Simulation summary

C10H10N4O in Cc by r2SCAN+rVV10 -> density of states effective mass for electrons 15 m₀, 300 K effective density of conduction-band states NC 1.5e+21 cm^-3, energy separation between the two lowest conduction bands 0.00 eV, hole effective mass mh* 4.4 m₀, hole DOS effective mass 9.0 m₀, NV (300 K) 6.8e+20 cm^-3
YB₄ in P4/mbm, #127 by r²SCAN -> elastic stiffness constant C11 464 GPa, elastic stiffness constant C12 75.7 GPa, elastic stiffness constant C13 29.9 GPa, elastic stiffness constant C33 455 GPa, elastic stiffness constant C44 110 GPa, elastic stiffness constant C66 138 GPa
LiTl(IO3)4 in P-1 by HSE06 -> theoretical band gap Eg 3.72 eV
Sn3SbAs4 in Cmmm by r²SCAN -> density of states at the Fermi energy including spin-orbit interaction 0.38 per eV per atom
Sr₄Pd₃P in Pmm2, #25 by r²SCAN -> elastic stiffness constant C44 22.6 GPa, elastic stiffness constant C55 23.4 GPa, elastic stiffness constant C66 20.0 GPa
Zr₃RhPdAuZn₃ in P-6, #174 by r²SCAN -> Bader partial charge averaged over Zr sites 1.63 e, Bader partial charge averaged over Rh sites -1.76 e, Bader partial charge averaged over Pd sites -1.49 e, Bader partial charge averaged over Au sites -1.29 e, Bader partial charge averaged over Zn sites -0.12 e
Nb₃V₂B₆ in Cmmm, #65 by r²SCAN -> elastic stiffness constant C44 226 GPa, elastic stiffness constant C55 263 GPa, elastic stiffness constant C66 207 GPa
w-BAs by HSE06 -> theoretical lowest direct bandgap 2.98 eV, theoretical Eg (with SOC) 1.71 eV; vs experimental value: BAs (zinc blende, F-43m): smallest direct gap 4.12 eV (300 K, spectroscopic ellipsometry); BAs (zincblende, F-43m): band gap 1.82 eV
TlF in Pbcm by r2SCAN+rVV10 shifted to the HSE06 gap -> photon energy at which the direct absorption coefficient reaches 1 μm⁻¹ 3.87 eV, theoretical excess of the optical onset over the energy gap 0.29 eV, photon energy at which the direct absorption coefficient reaches 10 μm⁻¹ 4.05 eV, coefficient of direct absorption for 589 nm light 0.00 per μm, maximum theoretical PV efficiency for a 0.5-micrometer-thick absorber (direct absorption only) 0.1 %
BaCuN in P4₂/mmc, #131 by r²SCAN -> unscreened Drude plasma energy 1.56 eV, minimum unscreened plasma energy over polarizations 1.38 eV, energy of the lowest-lying plasmon 0.65 eV, photon-energy span of the clear window above the plasmon 0.10 eV, percentage of solar radiation absorbed by an opaque slab 73 %, light transmittance τv of a 10 nm layer 52 %
RbLiNpBr6 in P-31c by r2SCAN+U -> normalized first moment of the occupied Br 4p projected density of states about the VBM -1.11 eV
Sr₂YFe₂AlO₇ in Ima2, #46 by r2SCAN+U -> electron effective mass along a 0.57 m₀, electron effective mass along b 0.80 m₀, effective electron mass in the c direction 0.81 m₀
Mg₄Sc₃S₈ in C2/m, #12 by r²SCAN -> ρλ along the worst axis 69.2 ×10⁻¹⁶ Ω m²
MgTi₂MnIr₂Al₂ in P-4m2, #115 by r²SCAN -> shear modulus 73.7 GPa, Young's modulus 192 GPa, Poisson's coefficient ν 0.30, crystal density 8.63 g cm⁻³, bulk modulus −V(∂P/∂V) 163 GPa, universal elastic anisotropy index 2.4
LiAg₂YBr₆ in R-3, #148 by r2SCAN+rVV10 -> Vzz at the Y nucleus -0.78 ×10²¹ V/m², asymmetry parameter η of the Y EFG tensor 0.00, Vzz at the Br nucleus -5.65 ×10²¹ V/m², asymmetry parameter η of the Br EFG tensor 0.84, magnitude of the Br quadrupole coupling constant 42.2 MHz, highest zero-field quadrupole resonance frequency of the Br nuclei 23.4 MHz
K4ZnW3O12 in P-1 by r2SCAN shifted to the HSE06 gap -> long-wavelength refractive index 1.73, ε_inf 3.00, n(589 nm) 1.76, Δn (long-wavelength limit) 0.014, birefringence value (Δn) at λ = 589 nm 0.015, Abbe number (νd) 41
CoNi4Ga5 in P4/mmm by r²SCAN -> shear modulus 60.7 GPa, Young's modulus 163 GPa, Poisson's coefficient ν 0.35, crystal density 8.98 g cm⁻³, bulk modulus −V(∂P/∂V) 178 GPa, universal elastic anisotropy index 2.4
Sc2WO6 in P42/mnm by HSE06 -> theoretical lowest direct bandgap 3.95 eV, theoretical Eg (with SOC) 3.86 eV, theoretical minimum vertical band gap in the presence of SOC 3.86 eV
Ta₅W₄Fe in P4/mmm, #123 by r²SCAN -> E_form -0.08 eV per atom
HfF4 in I41/amd by r²SCAN -> volume per atom 11.9 Å3/atom; vs experimental value: HfF4 (C2/c): volume 11.89 Å³/atom (diffraction)
Ba₃BiFe₂O₉ in P-3m1, #164 by r2SCAN+U -> average Bader volume of Ba 21.1 Å^3, average Bader volume of Bi 12.0 Å^3, average Bader volume of Fe 7.3 Å^3, average Bader volume of O 12.6 Å^3
TiNi₄Pt₇ in P-1, #2 by r²SCAN -> density of states at the Fermi level 0.88 per eV per atom
Cs₄KCr₃Cl₁₂ in I4/mmm, #139 by r2SCAN+U+rVV10 -> magnetization 0.23 T
SrAg₂SiSeS₃ in P1, #1 by GW (G₀W₀@r2SCAN) -> theoretical lowest direct bandgap 2.30 eV, QP weight at the VBM 0.78, Z(CBM) 0.80, theoretical Eg (with SOC) 1.71 eV, theoretical minimum vertical band gap in the presence of SOC 2.29 eV
KUSi₂O₇ in P4/mbm, #127 by HSE06 -> max. abs. magnetic moment per U atom (within atomic spheres) 0.87 μB
Ba₂Ag₂Al in C2/c, #15 by r²SCAN -> unscreened Drude plasma energy 2.39 eV, minimum unscreened plasma energy over polarizations 2.20 eV, energy of the lowest-lying plasmon 8.01 eV, plasmonic quality factor −ε1/ε2 at 633 nm 0.52, percentage of solar radiation absorbed by an opaque slab 39 %, light transmittance τv of a 10 nm layer 35 %
Li₃CuAl₂O₆ in C2/m, #12 by r²SCAN -> electron band mass 6.10 m₀
Cs₂SrBr₃Cl in Immm, #71 by r2SCAN+rVV10 shifted to the HSE06 gap -> long-wavelength refractive index 1.64, ε_inf 2.67, n(589 nm) 1.66, Δn (long-wavelength limit) 0.018, birefringence value (Δn) at λ = 589 nm 0.019, Abbe number (νd) 38
Cs₂NaBrF₆ in I4/mmm, #139 by r2SCAN + SOC -> energy separation of the spin-split valence bands 0.00 meV, α (VB spin splitting) 0.00 eV Å, conduction-band spin splitting 0.00 meV, spin-splitting parameter α of the conduction band 0.00 eV Å
Cs₄Pd(PO₄)₂ in P-1, #2 by r²SCAN -> effective hole mass along a direction 3 degrees from the crystallographic b axis 22 m₀
La₃SbP₂ in Immm, #71 by r2SCAN+rVV10 -> lightness (L*) 64, colour parameter a* 2, CIE 1976 b* coordinate -1, CIELAB chroma C* 3
BaMgNiF6 in P-31c by r2SCAN+U -> average nickel spin moment with its induced spin polarisation included 2 μB